* orthorhombic CClN (space group Pmmn, No. 59), at 6 gigapascals: HISS calculated smallest valence-to-conduction band gap at the same k-point 7.686 eV
* orthorhombic In₂GaAl₃Sb₆ (indium gallium aluminum antimonide) (space group C222, No. 21): PET-MAD-S 1.6 (machine-learned potential) elastic Debye temperature θD 231.9 K
* hexagonal KIF₂ (space group P6₃/mmc, No. 194), -3% isotropic strain within the (10-10) plane: LDA+SOC E_strained − E_unstrained 4.944 meV atom⁻¹, mean biaxial stress (tension positive) -1.165 GPa
* rhombohedral ordered Cd₀.₂₅Zn₀.₇₅Se (space group R3m, No. 160), -2.4% isotropic strain within the (11-20) plane: GW (G₀W₀@r²SCAN) calculated smallest valence-to-conduction band gap at the same k-point 2.033 eV; vs measured: Cd0.25Zn0.75Se (alloy, F-43m): band gap = 2.46 eV (film, 15 K, photoluminescence)